Calculations on HgTe (F-43m) with SOGGA yield a volume of 34 Å³/atom. Measurements on it find a volume of 33.70 Å³/atom (diffraction). With DFT-PBEsol, we obtain for tetragonal CuCsSi2 (P42/mmc) (remark: doubtful) a hole mass (harmonic mean over directions) of 0.519 m_e. Calculations on hexagonal CoTaGe (P63mc) with SevenNet-l3i5 (machine-learned potential) (remark: without LO-TO splitting) yield a top optical phonon of 279 cm-1. Calculations on rhombohedral Al4MgAs4Se (R3m) with DFT (LDA) (remark: doubtful: it includes the strain energy of another functional's geometry) yield an energy of formation of -0.6 eV/atom. With PET-OMAD-S (machine-learned potential), we obtain for orthorhombic AuSb2 (Pnnm) (at the lattice parameters of PdSb2) (remark: without LO-TO splitting) a top optical phonon of 201 cm-1. With vdW-DF-cx, we obtain for rhombohedral V2O3 ((10-10) biaxial strain, ε = -2%) a density of states within about 0.2 eV of the Fermi level of 0.367 states/eV per atom, a spin polarisation near the Fermi level of 36.60 % and a largest spin moment on one atom of 0.960 μB. When unstrained V2O3 (R-3c) is measured, the ordered moment is 1.2 μB (for V). Calculations on tetragonal ordered AlAs0.4Sb0.6 (I-4m2) ((001) biaxial strain, ε = -2%) with hybrid DFT (HSE06) yield a theoretical smallest direct gap of 1.419 eV. Calculations on orthorhombic Ga3AlBa4O10 (Fmm2) with r²SCAN+rVV10 yield a volume of 15 Å³/atom. Calculations on cubic VRb3Se4 (I-43m) with r²SCAN+SOC yield a theoretical smallest direct gap of 1.416 eV. Calculations on Sr6S5Se (C2/m) with hybrid DFT (HSE06) yield a lowest optical phonon at the zone centre (negative if imaginary) of 95.73 cm⁻¹. Calculations on monoclinic Ru2Nb2CN3 (P2/m) with DFT-PBEsol yield an elastic Debye temperature of 570.0 K. Calculations on rhombohedral ZrTeHI (R3m) with SevenNet-0+D3(BJ) (machine-learned potential) yield a volume of 22 Å³/atom. With SevenNet-0 (machine-learned potential), we obtain for tetragonal CdZn2Sc3 (P4/mmm) a lowest optical phonon at the zone centre (negative if imaginary) of 61.24 cm⁻¹. With DFT (r2SCAN), we obtain for orthorhombic CdAg2SiS4 (Pmn21) ((010) biaxial strain, ε = +2.4%) a lowest optical phonon at the zone centre (negative if imaginary) of 33.88 cm⁻¹, a mean electronic relative permittivity of 5.786 and a long-wavelength refractive index (mean over directions) of 2.405. Calculations on tetragonal CrAu4 (I4/m) with SevenNet-l3i5 (machine-learned potential) (remark: not the ground state) yield a volume of 18 Å³/atom. Calculations on NaGeCl3 (R3c) (+0.75% biaxial strain in the (0001) plane) with r²SCAN+D3(BJ)-ATM yield a lowest optical phonon at the zone centre (negative if imaginary) of 37.18 cm⁻¹, a mean electronic relative permittivity of 2.841, a long-wavelength refractive index (mean over directions) of 1.685 and a birefringence (extraordinary less ordinary index) of -0.029.